r2SCAN meta-GGA predicts that Pd15PtGe5Te6 (Cm, monoclinic) has a volume of 19 Å³ per atom. r2SCAN meta-GGA predicts that the (001) facet of Ba3Pb2O3 (P4/nmm, tetragonal) has an adsorption energy of whole H2 in r2SCAN of -0.09 eV. r2SCAN meta-GGA predicts that the (001) facet of GaZr4C2S4 (P2/m, monoclinic) has a work function of 4.9 eV. r2SCAN meta-GGA gives Ta3NbNi2 (Fmm2, orthorhombic) a bulk modulus of 225 GPa. r2SCAN+rVV10 gives TlIn7N8 (P3m1, trigonal) a shear modulus of 53 GPa and a Young's modulus of 141 GPa. r2SCAN meta-GGA predicts that TaNbSi2Sb2 (P4mm, tetragonal) has a formation energy of -0.4 eV per atom. HSE06+D3 gives the neutral sulfur vacancy in Ca4Bi2S7 (R-3m, rhombohedral) (sulfur chemical potential at its upper limit) a formation energy of 2.0 eV. HSE06 hybrid DFT predicts that ZnBeSiO4 (R3, rhombohedral) has a computed least direct gap of 6.12 eV, a density of 3.77 g/cm³ and an energy above competing phases of 5 meV/atom. r2SCAN meta-GGA predicts that Fe2MnAl (I4/mmm, tetragonal) has a volume of 13 Å³ per atom. r2SCAN+rVV10 predicts that Mg8Hg3TcTe12 (P1, triclinic) has a bulk modulus of 40 GPa. r2SCAN meta-GGA predicts that La2Mn2Ni15 (R-3m, rhombohedral) has a net magnetic moment of 0.8 μB per atom. r2SCAN meta-GGA predicts that Al3TiMo6N12 (P312, trigonal) has a volume of 10 Å³ per atom. r2SCAN, against HSE06's band edges gives a hydrogen interstitial in Ag3TaTe4 (I-42m, tetragonal) a defect's donor level, below the conduction-band bottom of 0.52 eV, a defect's deepest level, from the nearer band edge of 0.45 eV, a defect's acceptor level, above the valence-band top of 0.45 eV and a formation energy of interstitial H⁺ at the valence-band top of 1.10 eV. HSE06 hybrid DFT gives cubic antimony(III) oxide a computed least direct gap of 4.33 eV and a computed band gap with spin-orbit coupling of 4.01 eV. As measured, Sb2O3 (Fd-3m) has an optical gap of 4.0 eV (roughly, for indirect transitions, at an unstated temperature, by optical measurements). As measured, Sb2O3 (orthorhombic, Pccn) has an optical gap of 3.3 eV. DD-RSH-CAM with spin-orbit coupling predicts that Ba2SrMgSi2O8 (P-3m1, trigonal) has a computed band gap of 8.2 eV. HSE06 hybrid DFT gives SrMgBe4N4 (P4cc, tetragonal) a volume of 12 Å³ per atom. HSE06 hybrid DFT gives Cd2(CO3)F2 (Pbcn, orthorhombic) a net magnetic moment of 0.0 μB per atom. r2SCAN+U predicts that Ba6CaNi2W3O18 (P-3m1) has a formation energy of -2.8 eV per atom. r2SCAN meta-GGA gives Gd4Mn3O12 (P-1, triclinic) a formation energy of -2.9 eV per atom. r2SCAN meta-GGA gives Zr3Co2CuSn3 (Imm2, orthorhombic) a computed band gap of 0.0 eV. r2SCAN meta-GGA predicts that the (101) facet of chalcopyrite lithium gallium telluride has a surface energy of 0.4 J/m². r2SCAN meta-GGA gives Zr5Cd4SnB8 (R3m, rhombohedral) a formation energy of -0.7 eV per atom. DD-r2SCANH with spin-orbit coupling predicts that Zn3Ge5Re4O6N10 (R3m, rhombohedral) has an excess of the least direct gap over the band gap by DD-r2SCANH of 0.06 eV. DFT (PBEsol) gives SrNiCu (P-3m1) a formation energy of 0.1 eV per atom. r2SCAN meta-GGA gives the (101) facet of La2MnO4 (I4/mmm, tetragonal) (remark: perhaps lowered by a distortion) a surface energy of 0.7 J/m². r2SCAN meta-GGA predicts that the (110) surface of TaMoO4 (P-421m) has an adsorption energy of whole H2 in r2SCAN of -0.45 eV. r2SCAN meta-GGA gives Mn4Al3 (C2/m, monoclinic) a computed band gap of 0.0 eV. r2SCAN meta-GGA gives the neutral iron vacancy in Ti2FeCo3GaGe (R3m, rhombohedral) (iron chemical potential at its upper limit) a formation energy of 0.2 eV. r2SCAN meta-GGA gives TaW10Mo3As (P3m1, trigonal) a density of 16.64 g/cm³, an energy above competing phases of 86 meV/atom, a cohesive energy of 7.16 eV/atom and a states at Fermi level of 0.41 per eV per atom. r2SCAN+rVV10 predicts that CsSe3S3 (C2/c, monoclinic) has a formation energy of -0.4 eV per atom. r2SCAN meta-GGA predicts that the (112) facet of Pd3S (Cmcm, orthorhombic) (slab: large) has an adsorption energy of O by r2SCAN of 1.58 eV, an adsorption energy of OH by r2SCAN of 0.00 eV and an adsorption energy of O less that of OH by r2SCAN of 1.58 eV. RPBE gives the (001) facet of MnCo2Ir6 (Cmcm, orthorhombic) (slab: large) an adsorption energy of N by RPBE of -0.24 eV, an adsorption energy of O by RPBE of 0.54 eV and an adsorption energy of N less that of O by RPBE of -0.78 eV.